Calculated properties

Formula & Symmetry & System & lab value & Method & Remark & Result \\
\hline
BaMgO8Sn2Sr2 & P-3m1, No. 164 & - & - & PW91 & doubtful & harmonic average of the effective mass of holes over crystal directions 1.871 m₀ \\
LaNaO6Ti2 & Amm2, No. 38 & [010], [001] shear strain component = +5.4% & - & r2SCAN meta-GGA & doubtful & harmonic average of the effective mass of holes over crystal directions 1.284 m₀ \\
MnO2 & P4_2nm, No. 102 & -1% (001) biaxial strain & unstrained MnO2 (P42/mnm): ordered moment = 2.34 μB (for Mn) & DFT (PBE) & - & harmonic average of the effective mass of holes over crystal directions 2.132 m₀; maximum local spin moment 2.509 μ_B; strain energy 2.407 meV/atom; mean in-plane stress (negative in compression) -3.786 GPa \\
high quartz (O2Si) & - & [1-100] axis strained uniaxially by +0.75% & - & r²SCAN+D3(BJ) & doubtful & harmonic average of the effective mass of holes over crystal directions 2.416 m₀ \\
H4O3Sr & Pmc2_1, No. 26 & +1.6% (100) biaxial strain & - & PBE+D3(BJ) & doubtful & harmonic average of the effective mass of holes over crystal directions 3.528 m₀ \\
Bi4IO4P & C2/m, No. 12 & - & - & DFT (PBEsol) & doubtful: the gap is so narrow that the bands may be inverted & harmonic average of the effective mass of holes over crystal directions 0.402 m₀ \\
Br2Cs3F & P-6m2, No. 187 & - & - & DFT-LDA & doubtful & harmonic average of the effective mass of holes over crystal directions 1.984 m₀ \\
MoS7TeW3 & - & 2D sheet & - & revTPSS & doubtful & harmonic average of the effective mass of holes over crystal directions 2.853 m₀ \\
AlGa2InO6 & R3, No. 146 & - & - & DFT (PBEsol) & - & harmonic average of the effective mass of holes over crystal directions 1.645 m₀ \\
Ga2In3N6Sc & Cm, No. 8 & at the lattice parameters of ScIn3Al2N6 & - & SCAN & doubtful & harmonic average of the effective mass of holes over crystal directions 1.226 m₀ \\
O9Pb3SnTi2 & Cm, No. 8 & [001], [010] shear strain component = +4.5% & - & optB86b-vdW & - & harmonic average of the effective mass of holes over crystal directions 0.574 m₀ \\
AsF5InO & C2/m, No. 12 & - & - & DFT (PBEsol) & doubtful & harmonic average of the effective mass of holes over crystal directions 4.375 m₀ \\
cubic perovskite AlLaO3 & - & [110] axis strained uniaxially by +1% & - & r2SCAN meta-GGA & doubtful & harmonic average of the effective mass of holes over crystal directions 0.965 m₀ \\
Mg6S5Se & P3m1, No. 156 & +1% (10-10) biaxial strain & - & DFT (PBEsol) & - & harmonic average of the effective mass of holes over crystal directions 0.680 m₀; strain energy 1.105 meV/atom; mean in-plane stress (negative in compression) 0.773 GPa \\
HfO6Pb2Ti & Amm2, No. 38 & - & - & r²SCAN+rVV10 & doubtful & harmonic average of the effective mass of holes over crystal directions 0.605 m₀ \\
GeO6SnZn2 & R3, No. 146 & - & - & PBE+D3 & doubtful & harmonic average of the effective mass of holes over crystal directions 2.447 m₀ \\
N2SiZn & R3m, No. 160 & - & - & DFT (PBEsol) & - & harmonic average of the effective mass of holes over crystal directions 0.567 m₀ \\
Cd5S2Se2Te & I-4m2, No. 119 & [001] axis strained uniaxially by -4.5% & - & r2SCAN meta-GGA & - & harmonic average of the effective mass of holes over crystal directions 0.304 m₀; strain energy 3.739 meV/atom; applied uniaxial stress (σ > 0 for tension) -0.862 GPa \\
Cr2FeKO8 & C2/m, No. 12 & +1% (001) biaxial strain & - & DFT (PBE) & - & harmonic average of the effective mass of holes over crystal directions 2.868 m₀; maximum local spin moment 3.887 μ_B; strain energy 0.608 meV/atom; mean in-plane stress (negative in compression) 0.791 GPa \\
La3ScO6 & Cm & - & - & r2SCAN meta-GGA & doubtful & harmonic average of the effective mass of holes over crystal directions 2.083 m₀ \\
GeMg2O6Sn & Cc, No. 9 & +1.5% (100) biaxial strain, out-of-plane dimension fixed & - & r2SCAN meta-GGA & - & harmonic average of the effective mass of holes over crystal directions 5.235 m₀; strain energy 2.899 meV/atom; mean in-plane stress (negative in compression) 2.763 GPa \\
Sr2ZrSnO6 & Pmm2 & - & - & DFT (PBEsol) & doubtful & harmonic average of the effective mass of holes over crystal directions 1.356 m₀ \\
GeHf5N8 & Pm & - & - & DFT (PBE) & doubtful & harmonic average of the effective mass of holes over crystal directions 1.627 m₀ \\
Ge4HfN8Si & C2/m, No. 12 & [001] axis strained uniaxially by -2.25% & - & GLLB-SC & - & harmonic average of the effective mass of holes over crystal directions 0.524 m₀ \\
Al2BN4Sc & Pm, No. 6 & - & - & DFT (PBEsol) & - & harmonic average of the effective mass of holes over crystal directions 2.381 m₀ \\
Cu2Ga2S3Se & C2, No. 5 & - & - & DFT (PBEsol) & - & harmonic average of the effective mass of holes over crystal directions 0.254 m₀ \\
AlGaIn2Se6 & Cm, No. 8 & - & - & DFT-LDA & - & harmonic average of the effective mass of holes over crystal directions 0.650 m₀ \\
AsFe2IZr2 & R3m, No. 160 & - & - & DFT (PBEsol) & doubtful & harmonic average of the effective mass of holes over crystal directions 1.228 m₀ \\
FePV & F-43m, No. 216 & - & - & DFT (PBEsol) & doubtful: the gap is so narrow that the bands may be inverted & harmonic average of the effective mass of holes over crystal directions 0.997 m₀ \\
In8TeSSe6 & Cm & -0.8% biaxial strain in the (100) plane & - & r²SCAN+D3(BJ) & - & harmonic average of the effective mass of holes over crystal directions 0.261 m₀ \\
HfO4Ti & P-42_1m, No. 113 & [100] axis strained uniaxially by +1% & - & DFT (PBE) & - & harmonic average of the effective mass of holes over crystal directions 2.613 m₀; strain energy 0.467 meV/atom; applied uniaxial stress (σ > 0 for tension) 1.412 GPa \\
Bi2ClErO4 & P4/mmm, No. 123 & - & - & DFT (PBEsol) & - & harmonic average of the effective mass of holes over crystal directions 2.882 m₀; maximum local spin moment 2.855 μ_B \\